ilmenite-type TiNiO3 | vdW-DF-cx | Ni spin moment 1.46 Bohr magnetons [lab value: ordered moment 2.3 μB (for Ni, neutron diffraction)]
monoclinic NiSO4·H2O [C2/c, monoclinic] | DFT-PBE | Ni spin moment 1.60 Bohr magnetons
gamma′-AlNi3 | BEEF-vdW | Ni spin moment 0.29 Bohr magnetons [lab value: ordered moment 0.075 μB (cubic Cu3Au type (L1_2), for Ni, magnetisation)]
Ni2TiIn [Fm-3m] | RPBE | Ni spin moment 0.00 Bohr magnetons | Ti spin moment 0.00 Bohr magnetons
rutile NiF2 [P42/mnm, tetragonal] | revPBE+D3 (remark: D3 may have made this false) | Ni spin moment 1.62 Bohr magnetons [lab value: ordered moment 2 μB (rutile, for Ni)]
kotoite-type Ni3B2O6 | HSEsol | Ni spin moment 1.71 Bohr magnetons
CdCl2-type NiCl2 | revPBE+D3 (remark: D3 may have made this false) | Ni spin moment 1.48 Bohr magnetons [lab value: ordered moment 2.11 μB (CdCl2 type, for Ni)]
cubic GaMnNi2 [Fm-3m, cubic] | DFT-r2SCAN | Ni spin moment 0.56 Bohr magnetons | Mn spin moment 3.65 Bohr magnetons [lab value: ordered moment 0.24 μB (L2_1, for Ni, extrapolated to 0 K by fit, polarised neutron scattering), ordered moment 3.86 μB (L2_1, for Mn)]
kagome-staircase V2Ni3O8 | RPBE | Ni spin moment 1.52 Bohr magnetons [lab value: ordered moment 2.28 μB (single crystal, for Ni, 0.1 K, single-crystal neutron diffraction)]
NiCO3 [R-3c] | BLYP | Ni spin moment 1.55 Bohr magnetons [lab value: ordered moment 1.9 μB (for Ni, at 4.5 K, by neutron diffraction, on a powder)]
rock-salt NiO | BLYP | Ni spin moment 1.38 Bohr magnetons [lab value: ordered moment 1.8 μB (for Ni, antiferromagnetic)]
1T-NiTe2 [P-3m1] | optB86b-vdW | Ni spin moment 0.00 Bohr magnetons